crystal & symmetry & system & functional & remark & result & expt. \\
\hline
alpha-sodium monouranate & - & - & DFT (r2SCAN) & - & formation energy from the elements -2.82 eV atom⁻¹ & formation enthalpy -1897.7 kJ/mol (α, 298.15 K, solution calorimetry) \\
BrCuHgTe & #51 & - & r2SCAN+rVV10 & - & magnetic moment per atom 0.00 Bohr magnetons per atom & - \\
Mg2P2Zn & #156 & - & r2SCAN+rVV10 & - & ρ_calc 3.22 g/cm3; signed distance to the hull of all other phases (positive above) 12 meV per atom; cohesion energy 3.12 eV atom⁻¹ & - \\
Ba3Br3P & #47 & - & DFT (r2SCAN) & - & calculated electronic band gap 1.51 eV & - \\
CuF8Sn & #12 & - & optB86b-vdW & - & cell volume per atom 12.8 Å³ per atom & - \\
B4Ta4V & #65 & - & DFT (PBE) & - & formation energy from the elements -0.75 eV atom⁻¹ & - \\
Ge3LiMn8 & #71 & - & DFT (r2SCAN) & - & magnetic moment per atom 0.77 Bohr magnetons per atom & - \\
CuBe2CrO4 & R-3m & - & r2SCAN+U & - & cell volume per atom 8.7 Å³ per atom & - \\
Al4C9Nb4Zr2 & #166 & - & DFT (r2SCAN) & - & bulk modulus K 238 GPa & - \\
O6RbV3 & #2 & - & r2SCAN+U & the magnetic order is undecided & magnetic moment per atom 0.40 Bohr magnetons per atom & - \\
AgCTi2 & #194 & - & DFT (r2SCAN) & - & formation energy from the elements -0.52 eV atom⁻¹ & - \\
Cr2Fe3NiPt2 & #6 & - & DFT (r2SCAN) & - & formation energy from the elements -0.17 eV atom⁻¹ & - \\
Ba2H6Os & #225 & - & DFT (r2SCAN) & - & ρ_calc 5.98 g/cm3; cohesion energy 3.56 eV atom⁻¹ & - \\
ClHO3Si2 & #146 & - & optB86b-vdW & - & exfoliation energy normalised by in-plane area 12.0 meV/Å² & - \\
IIrSe & #198 & - & hybrid DFT (HSE06) & - & calculated electronic band gap 0.00 eV & - \\
BBrF4Mg & #15 & - & DFT (r2SCAN) & - & signed distance to the hull of all other phases (positive above) 26 meV per atom & - \\
CrF6K2Rb & #225 & - & r2SCAN+U & - & formation energy from the elements -3.04 eV atom⁻¹ & - \\
Mg2Pa & #166 & - & DFT (r2SCAN) & - & ρ_calc 6.35 g/cm3; signed distance to the hull of all other phases (positive above) 247 meV per atom; cohesion energy 3.02 eV atom⁻¹; density of states at the Fermi energy 0.78 per eV per atom & - \\
Fe4ScTi & #216 & - & DFT (r2SCAN) & - & highest magnetic moment on any atom 2.55 Bohr magnetons; volume magnetization μ_0M 0.95 T; absolute DOS spin polarization at E_F 24 % & - \\
strontium iodide (SrI2) & #14 & - & vdW-DF3-opt2 & - & cell volume per atom 40.6 Å³ per atom & SrI2 (Pbca): volume 41.45 Å³/atom (diffraction) \\
MgNb5Zr2 & #123 & - & DFT (r2SCAN) & - & magnetic moment per atom 0.00 Bohr magnetons per atom & - \\
Mn3CoSi & Cmcm & - & r2SCAN+rVV10 & the magnetic order is undecided & magnetic moment per atom 0.38 Bohr magnetons per atom & - \\
H4K2O6Os & #139 & - & r2SCAN+rVV10 & - & ρ_calc 4.57 g/cm3; signed distance to the hull of all other phases (positive above) 240 meV per atom; cohesion energy 3.96 eV atom⁻¹ & - \\
Rh2CrSn & Fm-3m & - & DFT (r2SCAN) & - & formation energy from the elements -0.38 eV atom⁻¹ & - \\
LaIr3In4 & P4/mmm & - & DFT (r2SCAN) & - & formation energy from the elements -0.45 eV atom⁻¹ & - \\
cesium hexachlorotantalate (CsTaCl6) & #216 & - & rev-vdW-DF2 & - & magnetic moment per atom 0.00 Bohr magnetons per atom & - \\
BHgKO3 & #11 & - & DFT (PBEsol) & - & cell volume per atom 15.6 Å³ per atom & - \\
H2Hf2IrMn & #11 & ISPIN = 1 & DFT (r2SCAN) & - & cell volume per atom 12.2 Å³ per atom & - \\
iron(II) oxide (FeO) & #62 & - & r2SCAN+U & - & cell volume per atom 11.7 Å³ per atom & FeO (R-3m): volume 10.05 Å³/atom (10 K, diffraction) \\
KRh2SbTe3 & Pm & - & DFT (r2SCAN) & - & ρ_calc 5.73 g/cm3; signed distance to the hull of all other phases (positive above) 164 meV per atom; cohesion energy 3.51 eV atom⁻¹; density of states at the Fermi energy 0.50 per eV per atom & - \\
AlK3P2 & #72 & - & DFT (r2SCAN) & - & magnetic moment per atom 0.00 Bohr magnetons per atom & - \\
Cl16Ti7 & #58 & - & r2SCAN+rVV10 & - & ρ_calc 3.13 g/cm3; signed distance to the hull of all other phases (positive above) 7 meV per atom; cohesion energy 4.33 eV atom⁻¹ & density 2.96 g/cm³ (orthorhombic, single crystal) \\